Computed values

When HfSSe [No. 186] (+1.5% strain along the [1-100] axis, no transverse cell relaxation) is calculated with rev-vdW-DF2, the theoretical band gap is 0.68 eV.
We ran r2SCAN on CaHOBr [P63mc] and found that its mean electron effective mass is 0.37 m_e.
We ran LDA on AgH4WNTe4 [No. 82] and found that its hole mass (harmonic mean over directions) is 0.528 m_e.
We ran optB88-vdW on TaWIr6 [No. 187] and found that its theoretical band gap is 0.00 eV.
We ran PBEsol on Ag2HgSnS3Se [Pm] and found that its reflectance at 589 nm is 23.60 %, its extinction coefficient at 589 nm is 0.781, its refractive index at 193 nm is 1.919 and its extinction coefficient at 193 nm is 1.766.
We ran PBEsol+U on Cd2ZnC10N4O8H14Cl4 [P-1] and found that its volume is 12.0 Å³/atom.
When ordered CuSn0.5Si0.5P2 [No. 40] is calculated with PET-OMAD-S (machine-learned potential), the volume is 19.0 Å³/atom.
When CoSn2 [Fddd] is calculated with vdW-DF2, the theoretical band gap is 0.00 eV.
We ran MS-PBEl on Y3TiO [Pm-3m] (on the lattice of Y3ZrO) and found that its net magnetic moment is 0.59 μB/atom.
We ran r2SCAN on Co3CuIn2 [No. 156] (at 4.5 gigapascals) and found that its net magnetic moment is 0.89 μB/atom.
We ran r²SCAN+SOC on NbW3Se5Te3 [P3m1] (-1.5% uniaxial strain along [0001]) and found that its density of states within about 0.4 eV of the Fermi level is 0.245 states/eV per atom.
We ran r²SCAN+D3(BJ) on BaIn2O4 [R-3m] (+5.4% shear strain between [1-100] and [11-20]) and found that its energy relative to the unstrained cell is 2.622 meV/atom and its shear stress is 0.909 GPa.
We ran r2SCAN on LaAg2GeSb [P4/nmm] and found that its volume is 23.3 Å³/atom.
When ordered Cd0.25Hg0.25Zn0.5S [No. 1] is calculated with r2SCAN, the formation energy is -0.72 eV/atom.
When TiCuAl2 [No. 123] is calculated with TPSS, the density of states within about 0.2 eV of the Fermi level is 0.519 states/eV per atom and the mean Fermi velocity is 4.224 10⁵ m/s.
We ran HSE06 on Ba2UMnS6 [No. 225] and found that its theoretical band gap is 1.32 eV.
We ran r2SCAN on Pt2Rh3Al5 [P4/mmm] and found that its density is 10.11 g/cm³, its mean distance to the nearest neighbour is 2.602 Å, its lattice constant a is 3.073 Å, its lattice constant c is 14.51 Å and its mean distance from the Rh site to its first shell of neighbours is 2.739 Å.
We ran PET-OMAD-S (machine-learned potential) on Ti4PbSiN2 [No. 10] (remark: without LO-TO splitting) and found that its highest zone-center phonon frequency is 628 cm-1.
When HfCrCN [No. 156] is calculated with r2SCAN (remark: not the ground state), the density is 9.935 g/cm³, the mean distance to the nearest neighbour is 2.170 Å, the lattice constant a is 3.039 Å, the lattice constant c is 10.72 Å and the mean distance from the Cr site to its 6 nearest neighbours is 2.127 Å.
When L10 AuCu is calculated with vdW-DF3-opt2, the volume is 14.5 Å³/atom. Experiment gives it a volume of 14.39 Å³/atom (diffraction).
We ran rev-vdW-DF2 on PtIrGeSi [No. 6] ((010)-plane biaxial strain: +0.75%) and found that its density of states within about 0.2 eV of the Fermi level is 0.168 states/eV per atom, its energy relative to the unstrained cell is 1.566 meV/atom and its mean in-plane stress, positive in tension is 2.117 GPa.
When MgMnSe2 [No. 115] ((001)-plane biaxial strain: -1%) is calculated with PBEsol, the mean electron effective mass is 1.73 m_e.
We ran DD-r²SCANH on Sr2LaTaO6 [No. 148] and found that its theoretical band gap is 6.05 eV.
We ran LDA on GdLiS2 [No. 166] and found that its net magnetic moment is 1.75 μB/atom.